r2SCAN+rVV10 gives ordered GeTe0.5S0.5 in P21/m a B0 of 28 GPa.
PBEsol predicts that gamma''-FeN has a B0 of 299 GPa. Measurements on FeN (P63/mmc) find a bulk modulus of 185 GPa (single crystal, single-crystal synchrotron XRD in a diamond anvil cell).
r2SCAN+rVV10 predicts that Sr6HfSe8 in Fm-3m has a B0 of 43 GPa.
r2SCAN predicts that Zn2SiSe4 in I-4 has a B0 of 46 GPa.
r2SCAN gives CoMnN2 in R-3m a B0 of 257 GPa.
r2SCAN gives NbVB4 in P6/mmm a B0 of 295 GPa.
r2SCAN+rVV10 gives Pt5SnSi in P4/mmm a B0 of 234 GPa.
r2SCAN predicts that ordered Mg0.4Cd0.6Te0.2S0.8 in Cm has a B0 of 54 GPa.
r2SCAN+U gives FeSbO3 in Pnma a B0 of 154 GPa.
r2SCAN gives Li3Pd2H4 in I4/mmm a B0 of 79 GPa.
r2SCAN predicts that Rb2CrF6 in I4/mmm has a B0 of 21 GPa.
r2SCAN gives NaHgAsO4 in Cmcm a B0 of 68 GPa.
r2SCAN predicts that Fe3Al4 in I4/mmm has a B0 of 141 GPa.
r2SCAN predicts that Ba2MgB6O12 in R-3 has a B0 of 68 GPa.
r2SCAN+rVV10 gives Tl2BaTe2 in R-3m a B0 of 25 GPa.
r2SCAN predicts that CaGaAs in Pnma has a B0 of 51 GPa.
r2SCAN predicts that CuCdP in F-43m has a B0 of 98 GPa.
r2SCAN predicts that rock-salt PbPo has a B0 of 39 GPa.
r2SCAN gives Sc5CS4 in C2/m a B0 of 106 GPa.
r2SCAN predicts that Ga2GeTe in I-42d has a B0 of 53 GPa.
r2SCAN predicts that Fe3Pd5 in Cmmm has a B0 of 180 GPa.
r2SCAN+U predicts that Cr8O21 in P-1 has a B0 of 30 GPa.
r2SCAN gives DyCoGa5 in P4/mmm a B0 of 98 GPa.
r2SCAN+rVV10 predicts that fluorite-type PtSn2 in Fm-3m has a B0 of 112 GPa.